Calculated properties

When HfZrS₂Te₂ [P3̄m1] (+1% biaxial strain in the (0001) plane) is calculated with DFT (r2SCAN), the density of states within about 0.2 eV of the Fermi energy is 0.267 states/eV per atom.
We ran vdW-DF2 on SrGa₄S₇ [C2/c] and found that its CBM effective mass is 0.27 m_0.
We ran DFT-PBEsol on TiNiSi [P63mc] and found that its a-axis lattice constant is 3.900 Å, its c-axis length is 5.951 Å, its D_calc is 5.706 g/cm³ and its nearest-neighbor distance averaged over all atoms is 2.371 Å.
When GeAl2O4 [Ama2] is calculated with DFT-PBEsol, the vt (polycrystal) is 3.039 km/s and the ΘD (elastic) is 419.9 K.
We ran DFT-PBEsol on KAlSi [P-6m2] and found that its C33 is 42.98 GPa, its C44 is 11.68 GPa, its polycrystalline Poisson's ratio ν (Hill average) is 0.224, its vL (polycrystal) is 5.918 km/s, its vt (polycrystal) is 3.530 km/s and its ΘD (elastic) is 383.5 K.
When Pb₂Cd₂S₃Te [R3m] is calculated with DFT (r2SCAN) (remark: without LO-TO splitting), the maximum zone-center phonon frequency (no LO-TO splitting) is 276 cm-1.
We ran HLE17 on In₂C₃N₆ [C2/m] (remark: doubtful) and found that its harmonic mean of the directional hole effective masses is 3.030 m_0.
We ran DFT (LDA) on HfTaW [Imma] and found that its density of states within about 0.2 eV of the Fermi energy is 1.033 states/eV per atom.
We ran PET-OMat-S (machine-learned potential) on FeSb₂ (iron diantimonide) [I4/mcm] and found that its atomic volume is 20.0 A^3/atom. In experiments on FeSb2 (Pnnm), the volume is 20.32 Å³/atom (diffraction).
We ran hybrid DFT (HSE06) on SnGeSi4 [P3m1] and found that its atomic volume is 22.8 A^3/atom.
We ran DFT-PBEsol on TaNb₅N₆ [P6̄m2] and found that its ρ(300 K) is 17.1 uOhm cm.
When Sc₂SiGeO₇ [Cm] is calculated with DFT-PBEsol, the ΔEf is -2.92 eV atom⁻¹.
When IrPt₂Pd [P4/mmm] is calculated with r2SCAN+SOC, the density of states within about 0.2 eV of the Fermi energy is 1.524 states/eV per atom.
When rutile GeO2 [P42/mnm] (+1.6% uniaxial strain along [001]) is calculated with rigid-ion Morse (force field), the strain energy Es is 3.334 meV atom⁻¹ and the σ_uniaxial (tensile > 0) is 7.021 GPa.
When AlIn3N4 [P-43m] is calculated with DFT (r2SCAN), the D_calc is 6.284 g/cm³, the nearest-neighbor distance averaged over all atoms is 2.008 Å, the a-axis lattice constant is 4.834 Å and the average nearest-neighbor distance at the 4-coordinate Al site is 1.917 Å.
We ran r2SCAN+D3(BJ) on Sr₂AgAuAsPO₈ [Amm2] and found that its atomic volume is 14.5 A^3/atom.
We ran PET-MAD-S 1.6 (machine-learned potential) on FrNa₂AsS₄ [I4̄2m] and found that its shear modulus (VRH average) is 5.28 GPa, its Hill-averaged Young's modulus is 14.74 GPa, its C11 is 41.13 GPa, its C12 is 23.71 GPa, its C13 is 15.29 GPa and its C33 is 29.81 GPa.
When BaSrAuSb [F4̄3m] is calculated with PET-MAD-S 1.6 (machine-learned potential), the vL (polycrystal) is 2.943 km/s, the vt (polycrystal) is 1.593 km/s and the ΘD (elastic) is 165.3 K.
When CsRbTeSe [P3m1] is calculated with N12-SX, the CBM effective mass is 0.35 m_0.
When SrPbCu₂O₂S₂ [P3m1] is calculated with r2SCAN+rVV10, the atomic volume is 18.0 A^3/atom.
When MgPd₂Ag₃ [P6/mmm] is calculated with WC (remark: doubtful: it includes the strain energy of another functional's geometry), the ΔEf is -0.07 eV atom⁻¹.
We ran DFT-PBEsol on Na₃AsS₄ (sodium tetrathioarsenate) [Pmn2₁] and found that its bulk modulus K is 23 GPa.
When Rb₃TlSi₂Se₆ [P1] is calculated with DFT (r2SCAN) (remark: doubtful), the harmonic mean of the directional hole effective masses is 1.650 m_0.
We ran hybrid DFT (HSE06) on InGa₂P₃ [C222] (remark: doubtful: it includes the strain energy of another functional's geometry) and found that its ΔEf is -0.44 eV atom⁻¹.